Computed values

crystal; space group; system; theory; remark; theoretical energy band gap [eV]; measured
ScPt2In; -; thin (110)-oriented layer, thickness ~9 Å, Mg replacing the outermost In atoms; HSE06; -; 0.00; -
Fe2Rh6B(111) surface; Fm-3m; 17.9 Å thick layer; HSE06; -; 0.00; -
SrAg2Al2(100) surface; I4/mmm; 4.3 Å thick layer; r2SCAN+SOC; -; 0.00; -
TiCuAl2; R-3m; (11-20) surface, 4.2 Å film; HISS; -; 0.00; -
BaNiZnAs2; I-4m2; -; PBEsol+DMFT; -; 0.00; -
IrCo3Ni; Cm; -; HSEsol; -; 0.00; -
KLi2SbSe4; I-42m; (100) surface, 10.5 Å film; LDA; -; 1.52; -
Cu4Cd2Si2Te5S3; P1; -; HSE12s; -; 1.26; -
PdNiSn2(10-10) surface; P-3m1; 6.9 Å thick layer; HSE06; -; 0.00; -
ordered Zr0.5Ti0.5Pt5; C2/m; -; r2SCAN; -; 0.00; -
NbS2F2; P-1; 2D sheet, 1 layer thick; rVV10; -; 1.61; -
Sr2FeAuO6(11-20) surface; R-3; 5.6 Å thick layer; PBEsol+DMFT; not the ground state; 0.32; -
La3GaSi(010) surface; P2_1/m; 4.9 Å thick layer; r2SCAN; -; 0.00; -
Ti2Nb3Ru5(100) surface; C2/m; 19.4 Å thick layer; HSEsol; -; 0.00; -
Y3MnAl3Si2(10-10) surface; P-62m; 17.7 Å thick layer; HSE06; not the ground state; 0.00; -
AuZn4Ga(110) surface; P4/mmm; 4.8 Å thick layer; HISS; -; 0.00; -
In5Ga3Te2Se6; Cm; sheet, 2 layers; HSE12s+SOC; -; 1.80; -
Sr2Zr2Sb2OF2(100) surface; I4/mmm; 4.3 Å thick layer; HSE06; -; 0.35; -
TiMnPtAl; F-43m; -; HSE06; -; 1.11; -
SrZnSi(11-20) surface; P6_3/mmc; 8.5 Å thick layer; optB86b-vdW; -; 0.43; -
RbSb2; C2/m; (110) surface, 4.0 Å film; mBEEF; -; 0.00; -
Hg2As3Br(110) surface; C2/c; 12.1 Å thick layer; HSE06; -; 1.58; -
Mg2ZrRh; I4/mmm; (100) surface, 6.4 Å film; HISS; -; 0.00; -
Hf5CN4; I4/mmm; -; HSE06; -; 0.00; -
ZrNi5Al4(110) surface; P4/mmm; 6.1 Å thick layer; HISS; -; 0.00; -
In3SbTe6; Pm; -; LDA; -; 0.00; -
W5Mo; P4/mmm; -; OFR2; -; 0.00; -
ordered Cs0.5K0.5AlTe2; C2; -; HSE06; -; 2.74; -
ordered In0.5Al0.5P; Cm; -; evGW@r2SCAN; -; 2.06; In0.5Al0.5P (zincblende random alloy, F-43m): smallest direct gap = 2.6 eV (film, low-temperature optical absorption)
Y2ScAu2; P4/mbm; (100) surface, 11.9 Å film; HSE06; -; 0.00; -
Sr3Cr2O8(100) surface; C2; 12.9 Å thick layer; SOGGA; -; 0.00; -
MnIr5; Cmmm; -; rMS-RPBEl; -; 0.00; -